Computed values

Formula; Space group; Case; Method; Remark; Result; measured
Al₆AsN₅; P31m, No. 157; -; DFT (PBEsol); -; optical birefringence (extraordinary minus ordinary) 0.091; -
LaPtGa₃; I4mm, No. 107; -; HSE06 hybrid DFT; -; cell volume per atom 20.1 Å³/atom; -
Mg₃Se₂Te; Imm2, No. 44; -; WC; -; ΔHf -1.11 eV/atom; -
LaBiAl2O6; R3; +3% biaxial strain in the (0001) plane, other dimensions held; r2SCAN meta-GGA; -; "average nearest-neighbor distance ⟨dNN⟩ 2.031 Å; shortest Al–X distance (X in the first shell) 1.904 Å; longest Al–X distance (X = first-shell neighbor) 2.005 Å"; -
Sc₆Tl₂InS₃; C2/m, No. 12; -; DFT-LDA; -; electronic DOS in a window of about ±0.4 eV centered on the Fermi energy 0.530 states/eV per atom; -
Zn4AsPN6; Cm; +2% biaxial strain in the (010) plane; DFT (PBEsol); -; cell volume per atom 11.2 Å³/atom; -
Ag₂SiS₃; Cc, No. 9; uniaxially strained by -2% along [010]; r2SCAN+D3(BJ)-ATM; -; "orientationally averaged electronic relative permittivity εr,∞ 6.267; mean long-wavelength refractive index 2.503"; -
GeNbSi₂C₃Sn; Cm, No. 8; -; PET-MAD-S 1.6 (machine-learned potential); -; cell volume per atom 15.4 Å³/atom; -
ZrPtSi₂; R3̄m, No. 166; -; AM05; -; "ρ0λ within the basal plane 25.44 10⁻¹⁶ Ω m²; ρ0λ along c 20.69 10⁻¹⁶ Ω m²"; -
Ga₃In₂S₂; R3̄m, No. 166; -; PET-OMAD-S (machine-learned potential); without LO-TO splitting; maximum zone-center phonon frequency (no LO-TO splitting) 222 cm-1; -
GeSe; Cmcm; -; r2SCAN+rVV10; -; "theoretical density 4.797 g/cm³; average nearest-neighbor distance ⟨dNN⟩ 2.380 Å; lattice parameter a 3.616 Å; unit-cell parameter b 13.93 Å; lattice parameter c 4.168 Å; mean distance between the selenium site and the 2 closest atoms 2.380 Å"; GeSe (orthorhombic, Pnma): density = 5.6 g/cm³ (298 K)
Ti₃TaMoAl; I4/mmm, No. 139; -; PBEsol+DMFT; -; "largest persistent d-electron local moment in the paramagnet 0.152 μB; max. d-shell μ_inst 1.776 μB; quasi-particle mass in units of the bare band mass 1.120"; -
YMoC₂; P6₃/mmc, No. 194; -; DFT (PBEsol); without LO-TO splitting; maximum zone-center phonon frequency (no LO-TO splitting) 620 cm-1; -
AlN; Fm-3m; -3% biaxial strain in the (110) plane, other dimensions held; DFT (PBEsol); -; "lowest optical-branch frequency at the BZ center (negative for an imaginary mode) 514.5 cm-1; orientationally averaged electronic relative permittivity εr,∞ 4.980; mean long-wavelength refractive index 2.232"; unstrained AlN (P63mc): electronic permittivity = 4.6, refractive index = 2.2
GaAsO₄; Cmmm, No. 65; -; HSE06 hybrid DFT; -; cell volume per atom 9.5 Å³/atom; GaAsO4 (P3121): volume = 13.61 Å³/atom (173 K, diffraction)
KLaSe₂; R3̄m, No. 166; -; DFT (PBEsol); -; lowest optical-branch frequency at the BZ center (negative for an imaginary mode) 92.63 cm-1; -
Rb₂NaAlH₆; Fm3̄m, No. 225; -; PBEsol+D3(BJ); -; electron effective mass m* 0.38 m0; -
MgCa₃O₄; P4̄3m, No. 215; -; HSE06 hybrid DFT; -; cell volume per atom 16.1 Å³/atom; -
WSnO4; Pnna; +1.5% biaxial strain in the (001) plane, other dimensions held; DFT (PBEsol); -; "strain-induced change in total energy 3.598 meV atom⁻¹; average in-plane stress (tensile positive) 2.623 GPa"; -
CsSnTeS2; P1; -; r2SCAN meta-GGA; -; cell volume per atom 37.2 Å³/atom; -
TaPdZn₂; P4/mmm, No. 123; -; DFT (PBEsol); -; "stiffness matrix element C13 160.3 GPa; stiffness matrix element C33 168.4 GPa; stiffness matrix element C44 114.3 GPa; direction-averaged Drude plasma frequency 5.362 eV; ab-plane unscreened plasma frequency 5.462 eV; Drude ħω_p (c-axis component) 5.157 eV"; -
Mg₄Bi₂O; I4/mmm, No. 139; -; MACE-MPA-0 (machine-learned potential); -; bulk elastic modulus 42 GPa; -
FrAuS; Cmcm; -; HSE06 hybrid DFT; -; computed band gap Eg 2.64 eV; -
Mg6Ga3Si2Ge; C2; -1.6% biaxial strain in the (001) plane; BEEF-vdW; -; cell volume per atom 19.4 Å³/atom; -